DFT results

DFT-PBEsol gives the ilmenite cadmium metastannate (0001) surface (space group R-3, #148) (10.0 Å thick film) an ionization potential of 6.4 eV. r2SCAN+D3(BJ) gives the (11-20) surface of AlH3 (space group R-3c) (6.7 Å film) an ionization potential of 6.8 eV. PBE0@PBE predicts that the (0001) surface of Ba3GaN3 (space group P63/m) (5.7 Å film) has an ionization potential of 3.8 eV. DFT-PBEsol predicts that the zinc-blende Si0.5Ge0.5 (110) surface (H-passivated thin film, t = 7.9 Å) has an ionization potential of 4.5 eV. DFT (LDA) gives the ordered GeS0.5Te0.5 (11-20) surface (space group R3m, #160) (4.0 Å thick film) an ionization potential of 5.0 eV. HSE06@PBE predicts that the corundum-type indium oxide (0001) surface (space group R-3c, #167) (7.3 Å thick film) has an ionization potential of 7.9 eV. Experimentally, In2O3 (Ia-3) has an ionisation energy of 8.15 eV. PBE+D3(BJ) gives a two-dimensional (2D) nanosheet of BiSbSeTe2 (space group C2/m, #12) (1 layer thick) an ionization potential of 5.1 eV. DFT-r2SCAN gives a sheet of WSTe (space group P-3m1) (2 layers) an ionization potential of 3.7 eV. PBE+D3 predicts that the Si5C (100) surface (space group I-4m2, #119) (H-passivated thin film, t = 3.6 Å) has an ionization potential of 4.3 eV. DFT-PBE predicts that the In2CS (11-20) surface (space group P3m1, #156) (7.6 Å thick film) has an ionization potential of 4.8 eV. DFT (LDA) predicts that a two-dimensional (2D) nanosheet of ordered W0.5Mo0.5S1.5Se0.5 (space group Pm, #6) (1 layer thick) (remark: doubtful) has an ionization potential of 6.2 eV. DFT-PBE gives the GaAlO3 (0001) surface (space group R-3, #148) (17.9 Å thick film) an ionization potential of 6.6 eV. rev-vdW-DF2 predicts that a sheet of 1T-HfS2 (space group P-3m1) (3 layers) has an ionization potential of 6.6 eV. DFT-PBEsol predicts that the B1 strontium selenide (110) surface (11.0 Å thick film) has an ionization potential of 4.0 eV. HSE06@PBE gives a two-dimensional (2D) nanosheet of GeTe (germanium telluride) (space group Ibam, #72) (1 layer thick) an ionization potential of 4.9 eV. DFT (LDA) gives a two-dimensional (2D) nanosheet of 3R-tungsten disulfide (thickness of 2 layers) (remark: doubtful) an ionization potential of 5.4 eV. Experimentally, WS2 (R3m) has an ionisation energy of 5.74 eV (film, 1 layer). MS2 gives a two-dimensional (2D) nanosheet of WSSe (space group R3m, #160) (thickness of 4 layers) (remark: doubtful) an ionization potential of 5.8 eV. PBEsol+D3(BJ) predicts that the layered hexagonal aluminum nitride (10-10) surface (space group P63/mmc, #194) (14.3 Å thick film) has an ionization potential of 4.6 eV. In the lab, AlN (P63mc) shows an ionisation energy of 9.5 eV (air-exposed epitaxial film, unchanged after sputter and anneal, synchrotron ARUPS). HSE06@PBE predicts that a two-dimensional (2D) nanosheet of beta-gallium selenide (1 layer thick) has an ionization potential of 6.3 eV. As measured, GaSe (phase not stated) has an ionisation energy of 5.4 eV. DFT (LDA) predicts that a (100)-oriented surface of GaPO4 (gallium phosphate) (space group I-4, #82) (10.0 Å thick film) has an ionization potential of 8.7 eV. DFT-PBEsol gives the Sc2OSSe (11-20) surface (space group P63mc, #186) (3.6 Å thick film) an ionization potential of 5.9 eV. DFT-r2SCAN gives the ordered In0.6Ga0.2Al0.2P (010) surface (space group Imm2, #44) (6.0 Å thick film) an ionization potential of 5.4 eV. DFT-r2SCAN predicts that the SrNiO2 (001) surface (space group Cmcm, #63) (7.4 Å thick film) has an ionization potential of 3.2 eV. DFT-PBEsol gives the In2AlP3 (11-20) surface (space group P3m1, #156) (6.1 Å thick film) an ionization potential of 5.4 eV.